Pt3Fe13 (Pm-3m, no. 221) / r²SCAN / volumetric mass density: 10.74 g/cm³ / signed distance to the hull of all other phases (positive above): 9 meV per atom / crystal binding energy relative to isolated atoms: 5.02 eV/atom / N(EF): 0.46 per eV per atom
Mo3BaO10 (P21/c, no. 14) / r²SCAN / volume: 13.9 Å^3/atom
Na2SbBr5 (C2) / r2SCAN+rVV10 / volumetric mass density: 3.79 g/cm³ / signed distance to the hull of all other phases (positive above): 50 meV per atom / crystal binding energy relative to isolated atoms: 2.73 eV/atom
ZnN2H4Te (P21, no. 4) / the RPA on parting layers (on PBEsol's orbitals, with r2SCAN+D4's spacing and relaxation) / exfoliation energy per unit area at the RPA level: 18.9 meV/Å²
RuMn2V3 (P4/mmm, no. 123), (111) surface / r²SCAN / electron work function: 4.24 eV
LiAlO2 (I-42d) / HSE / theoretical electronic band gap: 6.97 eV
La4CoIn (C2/m) / r2SCAN+rVV10 / E_f: -0.26 eV/atom
MgZn2Te3 (Cc) / HSE / theoretical electronic band gap: 2.52 eV
Mg4TeSe2S (R3m, no. 160) / vdW-DF3-opt2 / theoretical electronic band gap: 0.33 eV
rock-salt GeTe / r2SCAN+rVV10 / volume: 26.3 Å^3/atom; vs measured: volume 26.81 Å³/atom (diffraction)
Rb3InO3 (P21/c) / r²SCAN / net magnetic moment μ: 0.00 μ_B/atom
Al8Ga7CuSb16 (P1, no. 1) / HSEsol / volume: 28.1 Å^3/atom
GaNiLi2 (F-43m, no. 216), (331) surface, spin-restricted / r²SCAN / surface formation energy: 0.98 J m-2
TaMnIr2 (P4/mmm) / r²SCAN / bulk modulus B0: 248 GPa
Au2Pt3Ba (P6/mmm, no. 191), (11-20) surface / r²SCAN / surface formation energy: 1.26 J m-2
Al2Mg28CuNaO32 (Cmmm, no. 65) / r2SCANh / net magnetic moment μ: 0.00 μ_B/atom
rhombohedral Al4C3 / r2SCAN+rVV10 / volume: 11.4 Å^3/atom; vs measured: volume 11.42 Å³/atom (diffraction)
Bi3TeO7 (C2221, no. 20), (100) surface / r²SCAN (remark: perhaps lowered by a distortion) / surface formation energy: 0.03 J m-2
Pt17GeO36 (P-3m1) / optB86b-vdW / volumetric mass density: 10.39 g/cm³ / signed distance to the hull of all other phases (positive above): 49 meV per atom
SnSi2As3 (C2/m) / optB86b-vdW / interlayer slip barrier per unit area: 2.33 meV/Å² / interlayer sliding barrier (at the harder gap if there are two): 2.33 meV/Å²
ordered RhIn0.5Ga0.5 (P4/mmm, no. 123) / GGA-PBEsol / modulus of rigidity: 76 GPa / Young's modulus (Y): 202 GPa
FeNb4P (P4/mcc, no. 124) / r²SCAN / E_f: -0.36 eV/atom
AgMnBr4 (P21/c) / r2SCAN+rVV10 / volume: 26.3 Å^3/atom
Ti3Sc4O12 (P-1, no. 2) / r²SCAN / E_f: -3.61 eV/atom